## Hg2CdO6Se in No. 2
r2SCAN+rVV10 results
average volume per atom: 15.2 Å3/atom
measured: volume 15.30 Å³/atom (diffraction)

## HfGeS in No. 129
r2SCAN results
calculated energy band gap: 0.00 eV

## Ni6SiS2(001) in No. 107
r2SCAN results
surface energy: 0.48 J/m2

## PbTiO3 in Pbam
HSE06 results
calculated lowest direct bandgap: 2.85 eV
density: 8.23 g/cc
energy above the convex hull of competing phases: 43 meV atom⁻¹
measured: PbTiO3 (tetragonal, P4mm): density 7.94 g/cm³ (calculated from crystal structure)

## PbHf4C3(0001) in No. 194
r2SCAN+rVV10 results
surface energy: 1.77 J/m2

## ordered TiGe0.125Si0.875(-111) in No. 2
r2SCAN results
surface energy: 1.54 J/m2

## MgHfBr6 in R-3, (10-11) surface
r2SCAN+rVV10 results
CO adsorption energy with the functional used in this calculation: -0.154 eV
CO bond length after adsorption: 1.128 Å

## ZnTiTa2O8 in P2
HSE06 results
calculated lowest direct bandgap: 4.55 eV
calculated band gap with SOC: 4.46 eV

## Co8ScO16P3F4 in No. 1
r2SCAN+U results
bulk modulus K: 106 GPa

## Sc3Ir5Si2 in P4/mbm, (201) surface
r2SCAN results
surface energy: 2.00 J/m2

## Mg2GaSbN4 in Pc
derived from a search for surface states (r2SCAN+rVV10) results
semilocal E_g(surface)/E_g(bulk): 84 %

## scheelite-type TcKO4(001) in No. 88
band alignment (HSE06, as a correction to r2SCAN+rVV10) results
remark: about 1.1 eV more on a face of like energy
CBO with respect to rutile TiO2 (HSE06, lowest-energy surface): 0.96 eV

## BiZrMg(111) in No. 129
r2SCAN results
surface energy: 0.53 J/m2

## Al4Co in No. 74
r2SCAN results
degree of current spin polarization (negative when minority-spin dominated): 0.00 %
ω_p,min over all directions: 3.33 eV
free-carrier plasma frequency along the direction where it is highest: 5.41 eV
resistivity–MFP product: 17.2 10⁻¹⁶ Ω m²
product of bulk resistivity and mean free path along the most favourable axis: 11.3 10⁻¹⁶ Ω m²
ρ_0λ along the worst transport axis: 28.1 10⁻¹⁶ Ω m²

## ScTiGe in I4/mmm, (001) surface
r2SCAN results
r2SCAN molecular adsorption energy of CH4: -0.15 eV

## PrNaO2 in No. 141
HSE06 results
remark: 4f levels left out
calculated energy band gap: 4.76 eV

## HfSc4N4(31-2) in No. 12, slab: large
RPBE results
RPBE ΔE_ads(*H): -0.71 eV

## Mg27PoSe26 in No. 225
r2SCAN results
rigidity modulus: 45 GPa
Young modulus: 110 GPa

## GaPtZr in No. 190
r2SCAN results
average volume per atom: 17.6 Å3/atom

## 4H-SiC(11-20)
the study of adsorption in HSE06+D4 (starting from r2SCAN's structures) results
ΔE_ads(CO) at the HSE06-D4 level: -1.34 eV

## antiperovskite La3InN in Pm-3m, (111) surface
r2SCAN+rVV10 results
surface energy: 1.23 J/m2

## ScIn2S4 in C2/m
HSE06 with spin-orbit coupling results
minimum direct gap minus fundamental gap from HSE06 with spin-orbit coupling: 0.24 eV
HSE06 band gap reduction due to spin-orbit coupling: 0.00 eV

## ZnSe
DD-RSH-CAM with spin-orbit coupling results
calculated DD-RSH-CAM E_g(min. direct) − E_g(fundamental): 0.00 eV

## In2Ga4O9 in P-3c1
the study of doping limits (r2SCAN, against HSE06's band edges) results
n-type dopability limit below the conduction-band minimum (CBM): -0.87 eV
p-type doping limit relative to the valence band maximum: 1.29 eV
min(n-type doping limit below CBM, p-type doping limit above VBM): -0.87 eV